Computed values

| compound | symmetry | system | functional | remark | result | experiment |
|---|---|---|---|---|---|---|
| MnAl₂Ge(001) surface | Cmcm | 7.9 Å film | DFT (LDA) | doubtful: it includes the strain energy of another functional's geometry | surface energy 1.70 J/m2 | - |
| Ca₂PdIn | P4/mmm | - | PET-OMat-S (machine-learned potential) | doubtful: it relaxed to a cell whose proportions differ from the given one's by over 8%; without LO-TO splitting | highest zone-center phonon frequency 224 cm-1 | - |
| SrCaSi4 | I-4m2 | - | r2SCAN+SOC | - | density of states within about 0.2 eV of the Fermi level 0.258 states/eV per atom | - |
| V₄CoOs₃ | Im3̄m | - | DFT-PBEsol | - | net magnetic moment 0.35 μB/atom | - |
| CsCdN3O6 | R3 | S substituting for N, 16.7% S | hybrid DFT (HSE06) | - | lattice constant c 9.535 Å; mean distance from the doped site to its 2 nearest neighbours 1.497 Å; change in volume per atom 4.719 % | - |
| HfNiAl | P6̄2m | neutral vacancy on the Ni sublattice (6-fold site), 27-atom cell, from the pure elements | DFT-PBEsol | - | formation energy 1.67 eV | - |
| CaRh₂B₂ | Fddd | - | DFT (r2SCAN) | - | lattice constant a 5.929 Å; lattice constant b 9.236 Å; lattice constant c 10.52 Å | a = 5.832, b = 9.24, c = 10.606 Å (diffraction, on the paper's own axes) |
| V2WRh | P4/mmm | (110) surface, 4.3 Å film | r2SCAN+SOC | - | density of states within about 0.2 eV of the Fermi level 0.895 states/eV per atom | - |